First-principles data

| formula | space group | case | method | result | measured |
|---|---|---|---|---|---|
| PdSe2 | Pa-3 | at 2 GPa | GGA-PBEsol | volume 19.0 Å³ per atom | PdSe2 (Pbca) at ambient pressure: volume 21.20 Å³/atom (diffraction) |
| MnAl | Pm-3m | uniaxial strain ε = +1.5% along [111] | GGA-PBEsol | volume 12.5 Å³ per atom | - |
| SiBi4Se7 | P-3m1 | - | rVV10 | shear modulus (Hill average) 23.76 GPa; Young's modulus (Hill average) 59.42 GPa; elastic constant C11 84.14 GPa; elastic constant C12 23.31 GPa; elastic constant C13 25.55 GPa | - |
| Na2YBiTe4 | P2/m | - | MACE-MPA-0 (machine-learned potential) | formation energy -0.97 eV per atom | - |